Computed values

Compound, Symmetry, Theory, Remark, Result, experiment
zinc-blende GaP, F-43m, BEEF-vdW, -, longitudinal elastic wave velocity 5.97 km s⁻¹; shear sound velocity 3.58 km s⁻¹; Debye temperature θD 424 K, "longitudinal speed of sound = 6.33 km/s, transverse speed of sound = 3.75 km/s, Debye temperature = 445 K (cubic, 300 K)"
CdCl2-type cobaltous chloride, R-3m, revPBE+D3, D3 may have made this false, ΔHf -0.70 eV/atom, "formation enthalpy = -312.5 kJ/mol (hexagonal, 298 K)"
La2S3, Pnma, PBEsol, -, ΔHf -2.24 eV/atom, formation enthalpy = -1184 kJ/mol
rubidium chlorate, R3m, vdW-DF2, -, ΔHf -0.77 eV/atom, "formation enthalpy = -392.4 kJ/mol, or -0.8134 eV/atom (298 K)"
B1 calcium monoselenide, -, AM05, -, cell length a 5.889 angstrom, a = 5.924 Å
C15 ScIr2, Fd-3m, SCAN, -, ΔHf -0.92 eV/atom, "formation enthalpy = -199 kJ/mol, or -0.687 eV per atom (by direct synthesis calorimetry)"
natrotantite (Na2Ta4O11), -, r2SCAN+D4, -, ΔHf -3.03 eV/atom, -
C15 ZrFe2, Fd-3m, vdW-DF3-opt2, -, ΔHf -0.31 eV/atom, "formation enthalpy = -75 kJ/mol, or -0.2591 eV/atom (298.15 K, value recommended from a review of earlier thermodynamic measurements)"